Calculated properties

Formula; Space group; System; Functional; Remark; Result; experiment
MgCd5S3Te3; Pm, #6; (001)-plane biaxial strain: +3.6%; GGA-PBE; -; "lattice constant a 7.877 Å; unit cell dimension b 4.565 Å; unit cell dimension c 10.45 Å; ρ_calc 4.710 g/cm^3; mean nearest-neighbor separation 2.646 Å; minimum first-shell distance around Mg 2.485 Å"; -
CaFe2PAs; I4mm; -; GGA-PBEsol; -; "lattice constant a 3.856 Å; unit cell dimension c 9.981 Å; ρ_calc 5.766 g/cm^3; mean nearest-neighbor separation 2.370 Å"; -
PdAu4Cu3Sn4; C2/m, #12; [010] axis strained uniaxially by +0.8%; GGA-PBE; -; "lattice constant a 5.859 Å; unit cell dimension b 13.29 Å; unit cell dimension c 5.860 Å; ρ_calc 11.37 g/cm^3; mean nearest-neighbor separation 2.737 Å; minimum first-shell distance around Cu 2.683 Å"; -
MoNiSi; F-43m, #216; -; GGA-PBE; -; "lattice constant a 5.604 Å; ρ_calc 6.897 g/cm^3; mean nearest-neighbor separation 2.427 Å"; -
Fe2PtNi5; Pmmm, #47; (001)-plane biaxial strain: -2%; GGA-PBE; -; "lattice constant a 3.549 Å; unit cell dimension b 3.550 Å; unit cell dimension c 7.362 Å; ρ_calc 10.74 g/cm^3; mean nearest-neighbor separation 2.505 Å; minimum first-shell distance around Ni 2.500 Å"; -
ordered Cd0.5Zn0.5S; Cm, #8; -; GGA-PBEsol; -; "lattice constant a 13.07 Å; unit cell dimension b 3.925 Å; unit cell dimension c 6.880 Å; ρ_calc 4.620 g/cm^3; mean nearest-neighbor separation 2.369 Å; interaxial angle β in the conventional cell 99.65 deg"; -
Co4NiPtCu2; P2/m, #10; -; GGA-PBEsol; -; "lattice constant a 4.306 Å; unit cell dimension b 2.557 Å; unit cell dimension c 8.410 Å; ρ_calc 11.26 g/cm^3; mean nearest-neighbor separation 2.475 Å; interaxial angle β in the conventional cell 100.8 deg"; -
Fe; Fm-3m; -; GGA-PBEsol; doubtful; "lattice constant a 3.402 Å; ρ_calc 9.421 g/cm^3; mean nearest-neighbor separation 2.406 Å"; "Fe (Fm-3m): a = 3.577 Å (nanostructure); Fe (Im-3m): density = 7.8 g/cm³ (99.98% pure)"
K2AgRuF6; Fm-3m, #225; -; GGA-PBEsol; -; "lattice constant a 8.617 Å; ρ_calc 4.164 g/cm^3; mean nearest-neighbor separation 2.238 Å"; -
cubic BAs; F-43m, #216; -; GGA-PBEsol; -; "lattice constant a 4.778 Å; ρ_calc 5.222 g/cm^3; mean nearest-neighbor separation 2.069 Å"; a = 4.774 Å (zinc blende, single crystal, 100 K, single-crystal XRD), density = 5.22 g/cm³ (zincblende, 300 K)
Ba2MnIn2O6; I4/mmm, #139; -; PBE+U; -; "lattice constant a 3.916 Å; unit cell dimension c 23.14 Å"; -
B20 PtAl; -; -; GGA-PBE; -; "lattice constant a 4.916 Å; ρ_calc 12.41 g/cm^3; mean nearest-neighbor separation 2.622 Å"; a = 4.866 Å (FeSi type), density = 12.8 g/cm³ (X-ray)
LaNiSnH2; P63/mmc; -3% uniaxial strain along [0001]; GGA-PBE; -; "lattice constant a 4.472 Å; unit cell dimension c 8.469 Å; ρ_calc 7.207 g/cm^3; mean nearest-neighbor separation 2.001 Å; minimum first-shell distance around H 1.596 Å; d_max from H to its first coordination shell 1.596 Å"; -
NbP; I41md, #109; -; GGA-PBEsol; -; "lattice constant a 3.319 Å; unit cell dimension c 11.28 Å; ρ_calc 6.621 g/cm^3; mean nearest-neighbor separation 2.517 Å; minimum first-shell distance around Nb 2.517 Å; d_max from Nb to its first coordination shell 2.524 Å"; a = 3.34, c = 11.408 Å (β), density = 6.5 g/cm³ (tetragonal, 298 K)
Hf2ZrO6; Immm; -; GGA-PBEsol; -; "lattice constant a 3.571 Å; unit cell dimension b 5.050 Å; unit cell dimension c 10.71 Å; ρ_calc 9.353 g/cm^3; mean nearest-neighbor separation 2.184 Å"; -
Mo2N; I41/amd, #141; (001)-plane biaxial strain: -0.5%; GGA-PBEsol; -; "lattice constant a 4.195 Å; unit cell dimension c 7.999 Å; ρ_calc 9.716 g/cm^3; mean nearest-neighbor separation 2.079 Å; minimum first-shell distance around N 2.079 Å; d_max from N to its first coordination shell 2.099 Å"; unstrained Mo2N (β, tetragonal, I41/amd): a = 4.204 Å, density = 9.3 g/cm³
ordered Hf0.25Zr0.75O2; P-4m2, #115; (001)-plane biaxial strain: +1.5%; GGA-PBEsol; -; "lattice constant a 3.633 Å; unit cell dimension c 10.28 Å; ρ_calc 7.099 g/cm^3; mean nearest-neighbor separation 2.086 Å; minimum first-shell distance around O 2.082 Å; d_max from O to its first coordination shell 2.088 Å"; -
ZrTiNbN3; Imm2; -; GGA-PBE; -; "lattice constant a 3.121 Å; unit cell dimension b 4.432 Å; unit cell dimension c 9.434 Å; ρ_calc 6.972 g/cm^3; mean nearest-neighbor separation 2.178 Å; minimum first-shell distance around Ti 2.129 Å"; -
TaWCSi; C2/m; +2.4% biaxial strain in the (001) plane; GGA-PBEsol; -; "lattice constant a 11.40 Å; unit cell dimension b 3.161 Å; unit cell dimension c 6.217 Å; ρ_calc 12.63 g/cm^3; mean nearest-neighbor separation 2.272 Å; minimum first-shell distance around Si 2.469 Å"; -
ordered Sc0.25Ga0.25Al0.5N; Cm, #8; at p = 2.5 GPa; GGA-PBE; -; "lattice constant a 11.80 Å; unit cell dimension b 3.229 Å; unit cell dimension c 5.593 Å; ρ_calc 3.976 g/cm^3; mean nearest-neighbor separation 1.926 Å; minimum first-shell distance around Al 1.880 Å"; -
SrCu4As2; R-3m; -; r²SCAN; -; "lattice constant a 4.161 Å; unit cell dimension c 23.61 Å; ρ_calc 6.918 g/cm^3; mean nearest-neighbor separation 2.541 Å; minimum first-shell distance around As 2.433 Å; d_max from As to its first coordination shell 3.143 Å"; a = 4.203, c = 23.452 Å (diffraction)
HfTiO4; I-4m2; +1.5% biaxial strain in the (110) plane; LDA; -; "lattice constant a 3.849 Å; unit cell dimension c 10.11 Å; ρ_calc 6.441 g/cm^3; mean nearest-neighbor separation 1.971 Å; minimum first-shell distance around Ti 1.963 Å; d_max from Ti to its first coordination shell 1.965 Å"; unstrained HfTiO4 (Pbcn): density = 7.21 g/cm³
SnGeCO; R3m, #160; -; GGA-PBEsol; -; "lattice constant a 3.680 Å; unit cell dimension c 14.94 Å; ρ_calc 6.239 g/cm^3; mean nearest-neighbor separation 2.074 Å"; -
ordered In0.5Ga0.5S; P-6m2, #187; -; PBE+D3(BJ); -; "lattice constant a 3.736 Å; unit cell dimension c 15.79 Å; ρ_calc 4.328 g/cm^3; mean nearest-neighbor separation 2.444 Å"; -
Se; P3121, #152; [0001] axis strained uniaxially by +2%; PBE+D3(BJ); -; "lattice constant a 3.995 Å; unit cell dimension c 5.236 Å; ρ_calc 5.436 g/cm^3; mean nearest-neighbor separation 2.454 Å; minimum first-shell distance around Se 2.454 Å; d_max from Se to its first coordination shell 2.454 Å"; "unstrained Se (hexagonal (metallic), P3121): density = 4.79 g/cm³; unstrained Se (trigonal A8, P3121): a = 4.364, c = 4.959 Å (298 K)"
Y6V6P17; Fmm2; -; GGA-PBE; -; "lattice constant a 13.37 Å; unit cell dimension b 14.86 Å; unit cell dimension c 10.94 Å"; -
anhydrite II (CaSO4); -; -; r²SCAN; -; "lattice constant a 6.998 Å; unit cell dimension b 6.209 Å; unit cell dimension c 7.009 Å; ρ_calc 2.969 g/cm^3; mean nearest-neighbor separation 1.621 Å"; a = 6.993, b = 6.242, c = 7.001 Å (diffraction, on the paper's own axes), density = 2970 kg/m³ (anhydrite, single crystal)
MgAl3; Cmmm, #65; -; GGA-PBEsol; -; "lattice constant a 5.810 Å; unit cell dimension b 8.164 Å; unit cell dimension c 2.955 Å; ρ_calc 2.494 g/cm^3; mean nearest-neighbor separation 2.905 Å; minimum first-shell distance around Mg 2.905 Å"; -
cubic HfO2; -; -; r²SCAN; -; "lattice constant a 5.034 Å; ρ_calc 10.96 g/cm^3; mean nearest-neighbor separation 2.180 Å; minimum distance from Hf to any other atom 2.180 Å"; a = 5.11 Å (cubic), density = 10.3 g/cm³ (fluorite, high-temperature phase)
Ag2Ge2O3; R-3m, #166; at p = 4.5 GPa; GGA-PBEsol; -; "lattice constant a 5.488 Å; unit cell dimension c 10.91 Å; ρ_calc 7.156 g/cm^3; mean nearest-neighbor separation 2.060 Å; minimum first-shell distance around Ag 2.412 Å; d_max from Ag to its first coordination shell 2.744 Å"; -
SnPbSi4Ge6; Pm; -4.5% biaxial strain in the (010) plane; r²SCAN; -; "lattice constant a 5.519 Å; unit cell dimension b 4.192 Å; unit cell dimension c 11.64 Å; ρ_calc 5.389 g/cm^3; mean nearest-neighbor separation 2.366 Å; minimum first-shell distance around Ge 2.334 Å"; -
WTiO4; Cmmm; +2% uniaxial strain along [010]; GGA-PBE; -; "lattice constant a 6.692 Å; unit cell dimension b 7.064 Å; unit cell dimension c 2.853 Å; ρ_calc 7.281 g/cm^3; mean nearest-neighbor separation 1.998 Å; minimum first-shell distance around O 1.974 Å"; -